BaLaBi (I4/mmm) by MS-PBEl (remark: doubtful: it includes the strain energy of another functional's geometry) => enthalpy of formation -0.8 eV per atom
In₄PN₃ (P6₃mc, no. 186) by MACE-MPA-0+D3(BJ) (machine-learned potential) => enthalpy of formation 0.0 eV per atom
Pd₂Bi (P6̄2m, no. 189) by DFT-r2SCAN => enthalpy of formation -0.2 eV per atom
Zr₃TiTe₈ (R3̄m, no. 166) by DFT (LDA) (remark: doubtful: it includes the strain energy of another functional's geometry) => enthalpy of formation -0.8 eV per atom
Cu₅Ag₄ (I4/mmm, no. 139) by DFT-r2SCAN => enthalpy of formation 0.1 eV per atom
Pt3Pd7 (C2/m) by DFT-r2SCAN => enthalpy of formation 0.0 eV per atom
Y₆AgAuZn₄ (I4/mmm, no. 139) by PET-MAD-S 1.6 (machine-learned potential) => enthalpy of formation -0.5 eV per atom
Ni3PdGe4 (Cc) by r²SCAN+rVV10 (remark: doubtful: it includes the strain energy of another functional's geometry) => enthalpy of formation -0.3 eV per atom
Al2TaNbO8 (Cm) by SevenNet-l3i5 (machine-learned potential) => enthalpy of formation -2.9 eV per atom
PbCl₂F (I4/mmm, no. 139) by DFT (LDA) => enthalpy of formation -1.4 eV per atom
IrAl₃ (P6₃/mmc, no. 194) by r²SCAN+rVV10 (remark: doubtful: it includes the strain energy of another functional's geometry) => enthalpy of formation -0.7 eV per atom
CaMgNi₂In₄ (Amm2, no. 38) by DFT-PBEsol => enthalpy of formation -0.3 eV per atom
Mg₂TiGeN₄ (Pmn2₁, no. 31) by DFT-r2SCAN => enthalpy of formation -1.1 eV per atom
Y₄As₃Sb (Cmmm, no. 65) by DFT-HSE06 (remark: doubtful: it includes the strain energy of another functional's geometry) => enthalpy of formation -1.7 eV per atom
Cd₄ZnHgTe₆ (P1, no. 1) by PET-OMAD-S (machine-learned potential) => enthalpy of formation -0.3 eV per atom
FeCo₅Pt₆ (P4/mmm, no. 123) by DFT-r2SCAN (remark: doubtful: it includes the strain energy of another functional's geometry) => enthalpy of formation -0.2 eV per atom
V₂Sn₂SSe₇ (Cm, no. 8) by r²SCAN+D3(BJ) => enthalpy of formation -0.6 eV per atom
Sn₂Si₃C₄Ge (Imm2, no. 44) by DFT-HSE06 (remark: doubtful: it includes the strain energy of another functional's geometry) => enthalpy of formation 0.4 eV per atom
Ge2SnSiO8 (P-1) by MACE-MPA-0 (machine-learned potential) => enthalpy of formation -2.0 eV per atom
Bi₄SnSiO₁₀ (Cm, no. 8) by DFT-HSE06 => enthalpy of formation -1.6 eV per atom
GdGa2 (P6/mmm) by DFT-HSE06 (remark: doubtful: it includes the strain energy of another functional's geometry) => enthalpy of formation -0.7 eV per atom; vs experiment: formation enthalpy = -218.4 kJ/mol (high-temperature direct synthesis calorimetry)
Hf₅ZrO₂ (C2, no. 5) by MACE-MPA-0 (machine-learned potential) => enthalpy of formation -1.4 eV per atom
La2Ni2Ga (C2/c) by BEEF-vdW (remark: doubtful: it includes the strain energy of another functional's geometry) => enthalpy of formation -0.5 eV per atom
ErFe₂Si₂ (I4/mmm, no. 139) by DFT-PBEsol => enthalpy of formation -0.7 eV per atom